* Sr2ZrNbO6 [C2/m, monoclinic]: SOGGA11 V/N 14 Å^3/atom
* Rb2CuAgHfTe4 [C222], at 4 GPa: DFT (r2SCAN) V/N 30 Å^3/atom
* Ba2HfGeO6 [P4/mmm, tetragonal]: SevenNet-0 (machine-learned potential) V/N 14 Å^3/atom
* Fe5Co2Pt [R3m, rhombohedral], (0001) in-plane biaxial strain of +1.5%: EAM (force field) V/N 12 Å^3/atom
* Zr2CrTi2Mn [Cmcm, orthorhombic]: PET-OMat-S (machine-learned potential) V/N 17 Å^3/atom
* Zr7Te [Fm-3m, cubic]: BEEF-vdW V/N 23 Å^3/atom
* Si4AsN3O2 [P1, triclinic], P1 atomic arrangement with 46% mixed pairs: DFT (PBEsol) V/N 13 Å^3/atom
* Ag2Mo2O7 [P-1, triclinic], (100) in-plane biaxial strain of +1%: DFT (r2SCAN) V/N 14 Å^3/atom; vs lab value: unstrained Ag2Mo2O7 (P-1): volume 13.37 Å³/atom (diffraction)
* Cd2ZnS2Se [P3m1, trigonal], under an applied pressure of 1.5 GPa: PET-MAD-S 1.6 (machine-learned potential) V/N 24 Å^3/atom
* Ru2Co3Si10 [R-3m, rhombohedral], under an applied pressure of 2.5 GPa: DFT (PBEsol) V/N 13 Å^3/atom
* Y3Se4 [R-3m, rhombohedral]: rVV10 V/N 28 Å^3/atom
* C12H12N2Te2 [P-1, triclinic], under an applied pressure of 1.5 GPa: r2SCAN+D3(BJ)-ATM V/N 10 Å^3/atom; vs lab value: C12H12N2Te2 (P-1) at ambient pressure: volume 11.63 Å³/atom (93 K, diffraction)
* VFe4AlSi2 [R3m, rhombohedral]: DFT (r2SCAN) V/N 11 Å^3/atom
* NiAs-type AlAs [P6_3/mmc, hexagonal], -2% uniaxial strain parallel to [0001]: DFT (PBEsol) V/N 18 Å^3/atom; vs lab value: unstrained AlAs (F-43m): volume 22.67 Å³/atom (diffraction)
* ZrAuIn [P-43m, cubic]: DFT (r2SCAN) V/N 24 Å^3/atom
* cubic double perovskite Sr2ZnWO6: AM05 V/N 13 Å^3/atom; vs lab value: volume 12.59 Å³/atom (diffraction)
* ZrV2C [Cmcm, orthorhombic]: rev-vdW-DF2 V/N 13 Å^3/atom
* Ca2Ni6SnC [R-3m, rhombohedral]: DFT (PBEsol) V/N 15 Å^3/atom
* Hf3ZrSe3Te5 [P3m1, trigonal], under an applied pressure of 4 GPa: r2SCAN+D3(BJ) V/N 26 Å^3/atom
* Y3RuSn3Ge2 [P-62m, hexagonal], -0.75% uniaxial strain parallel to [1-100]: DFT (PBEsol) V/N 22 Å^3/atom
* Ta2Ag [Fmmm, orthorhombic]: DFT (r2SCAN) V/N 18 Å^3/atom
* TaNbInB [P-3m1, trigonal]: DFT (PBEsol) V/N 16 Å^3/atom
* Ag15P4S16Cl3 [I-43d, cubic], (110) in-plane biaxial strain of -1.5%: PET-OMAD-S (machine-learned potential) (remark: doubtful: the cells may differ in a second way, such as a distortion that only some of them made, so their differences needn't come from the stated change) V/N 21 Å^3/atom; vs lab value: unstrained Ag15P4S16Cl3 (I-43d): volume 21.49 Å³/atom (diffraction)
* Ca2LaIn9 [I4/mmm], I4/mmm order with 56% unlike pairs: DFT (r2SCAN) V/N 26 Å^3/atom
* HfV2C2 [Imm2, orthorhombic]: PET-OMAD-S (machine-learned potential) V/N 12 Å^3/atom
* PdNi5 [P-62m, hexagonal]: DFT (PBEsol) V/N 11 Å^3/atom
* Pt2Al3 [P-3m1, trigonal], -1% uniaxial strain parallel to [11-20]: DFT (PBEsol) V/N 16 Å^3/atom
* Ir2Se3 [R-3m]: r2SCAN+rVV10 V/N 20 Å^3/atom
* SeO2 [Pmc2_1, orthorhombic], under an applied pressure of 4 GPa: r2SCAN+D3(BJ) V/N 13 Å^3/atom; vs lab value: SeO2 (P42/mbc) at ambient pressure: volume 14.58 Å³/atom (139 K, diffraction)
* Fe6PtPdMn2 [P4mm, tetragonal]: DFT (r2SCAN) (remark: doubtful) V/N 13 Å^3/atom
* LuBiO2 [R-3m, rhombohedral], +1.5% uniaxial strain parallel to [0001]: SevenNet-l3i5 (machine-learned potential) V/N 18 Å^3/atom
* V3Mo2 [R-3m, rhombohedral], -3% uniaxial strain parallel to [11-20]: DFT (r2SCAN) V/N 14 Å^3/atom